With PBE0@PBE, we obtain for SnHfSi2O8 in P3m1 a calculated smallest direct gap of 5.567 eV. With GGA-PBEsol, we obtain for GaAlPSb in P3m1 (+1.12% shear strain between [1-100] and [0001]) an average nearest-neighbour interatomic distance of 2.449 Å, a minimum first-shell coordination distance d_min of Sb of 2.585 Å and a maximum distance from Sb to its first-shell neighbors of 2.642 Å. Calculations on TaRuCoAl in P4mm with GGA-PBEsol yield a mean density of states in a window of roughly ±0.2 eV centred on E_F of 0.564 states/eV per atom, an average electron speed at the Fermi level of 2.939 10⁵ m/s, a Voigt–Reuss–Hill shear modulus of 95.51 GPa, a Hill-averaged Young's modulus of 251.0 GPa, an elastic modulus C11 of 328.3 GPa and an elastic modulus C12 of 188.5 GPa. With rev-vdW-DF2, we obtain for a nanosheet of WMoS2Se2 (+3.2% uniaxial strain along the shortest lattice vector) an E_vac − E_VBM of 5.7 eV. With r²SCAN, we obtain for a nanosheet of Ti2PtS3Se3 an E_vac − E_VBM of 5.7 eV. Calculations on LaYAl2O6 in R32 ((0001)-plane biaxial strain: +1.2%) with PET-OMat-S (machine-learned potential) yield a cell volume per atom of 11 Å3/atom. With r²SCAN, we obtain for YAgSTe in Pmm2 (remark: doubtful) a m_e* of 0.49 m0. With GGA-PBEsol, we obtain for a nanosheet of MnNiCl4 (using the CdNiCl4 cell parameters) an E_vac − E_VBM of 6.2 eV. Experiment gives GaN (P63mc) a volume of 11.52 Å³/atom (diffraction). With LDA, we obtain for GaN in P-6m2 a cell volume per atom of 10 Å3/atom. Calculations on SnSi2Ge3 in Cc ((001)-plane biaxial strain: +1.5%) with PET-MAD-S 1.6 (machine-learned potential) yield a cell volume per atom of 24 Å3/atom. With PET-OMat-S (machine-learned potential), we obtain for ZnGeN2 in R3m a bulk modulus K of 142 GPa. With rev-vdW-DF2, we obtain for Pt4S3Se4Te in Pm (+1% biaxial strain in the (001) plane) a cell volume per atom of 22 Å3/atom.